Simulation summary

We ran DFT-r2SCAN on MoZr2C2P [R3m, no. 160] and found that its volume per atom is 13.6 Å3/atom.
We ran r2SCAN+rVV10 on BiB3SeS5 [P21/c, no. 14] and found that its volume per atom is 22.6 Å3/atom.
When TlSbSe2 [R3m, no. 160] is calculated with r2SCAN+rVV10, the volume per atom is 28.4 Å3/atom. In experiments on TlSbSe2 (Cmmm), the volume is 28.21 Å³/atom (diffraction).
When Mo2Nb [I4/mmm, no. 139] is calculated with DFT-PBEsol, the volume per atom is 16.0 Å3/atom.
When TiLiTe2 [P-3m1, no. 164] is calculated with r2SCAN+rVV10, the volume per atom is 23.6 Å3/atom.
We ran DFT-r2SCAN on SnCaCs2F6 [Fm-3m, no. 225] and found that its volume per atom is 19.8 Å3/atom.
When ordered Sc0.5Al0.5N [R3m, no. 160] is calculated with r2SCAN+rVV10, the volume per atom is 11.3 Å3/atom.
We ran DFT-r2SCAN on PtZnTeO6 [P321, no. 150] and found that its volume per atom is 11.1 Å3/atom.
We ran r2SCAN+rVV10 on AuS [C2/m] and found that its volume per atom is 20.9 Å3/atom.
We ran r2SCAN+rVV10 on K2(HTeO3)2·H2O [P21] (no spin) and found that its volume per atom is 14.0 Å3/atom.
We ran r2SCAN+rVV10 on ZrCuLiS3 [P21/m, no. 11] and found that its volume per atom is 18.0 Å3/atom.
When Rh4YB [P6/mmm, no. 191] is calculated with DFT-r2SCAN, the volume per atom is 15.0 Å3/atom.